| compound | symmetry | case | experiment | theory | remark | result |
|---|---|---|---|---|---|---|
| Cu2HgSiSeS2Te | Cm | +3% uniaxial strain along [001] | - | r2SCAN+D3(BJ)+SOC | doubtful | hole mass (harmonic mean over directions) 0.798 m_e |
| FeCo4Pt6Mn | Pmm2 | - | - | DFT (PBEsol) | - | energy of formation -0.12 eV per atom |
| Sr2AsF | R-3m | - | - | DFT (PBEsol) | - | lowest optical phonon at the zone centre (negative if imaginary) -76.55 cm⁻¹ |
| Ca3Ag4In2 | C2/m, no. 12 | ε_[100] = -1.2%, uniaxial | - | DFT (r2SCAN) | - | volume 24.5 Å³ per atom |
| Ba2ZrPbO6 | C2/m | - | - | SevenNet-0 (machine-learned potential) | - | shear modulus (Hill average) 53.30 GPa; Young's modulus (Hill average) 139.8 GPa; highest zone-centre vibration of the computed cell 687.5 cm⁻¹; Poisson's ratio (Hill average) 0.312; longitudinal speed of sound in a polycrystal 5.272 km/s; transverse speed of sound in a polycrystal 2.758 km/s |
| Ta2NbRu3 | P4/mmm, no. 123 | pressure: 5 GPa | - | DFT (PBEsol) | - | theoretical band gap 0.00 eV |
| ZrPtS4 | P-1 | - | - | r2SCAN+D3(BJ) | - | mean electron mass 1.02 electron masses |
| modified spinel Mg2SiO4 | - | - | a = 5.692, b = 11.46, c = 8.253 Å (diffraction, on the paper's own axes), density 3.47 g/cm³ (β, 298 K) | DFT (r2SCAN) | - | lattice constant a 5.694 Å; lattice constant b 11.43 Å; lattice constant c 8.232 Å; density 3.489 g/cm³; mean distance to the nearest neighbour 1.780 Å; shortest distance from O to its first shell of neighbours 1.636 Å |
| TaVS4 | C2/m, no. 12 | - | - | rVV10 | - | net moment 0.28 μB per atom |
| MnPb2 | I4/mcm, no. 140 | in the MnSn2 lattice | - | DFT (r2SCAN) | - | density of states within about 0.4 eV of the Fermi level 0.626 states/eV per atom; spin polarisation near the Fermi level -37.54 %; largest spin moment on one atom 3.825 μB |
| NaCl-type GaTe | - | - | GaTe (C2/m): volume 29.94 Å³/atom (diffraction) | DFT (PBEsol) | - | volume 24.3 Å³ per atom |
| InCr4NiSe8 | F-43m | +0.75% uniaxial strain along [001] | - | hybrid DFT (HSE06) | doubtful: the run may have ended in a false, metastable or unconverged electronic or spin state | theoretical band gap 0.00 eV |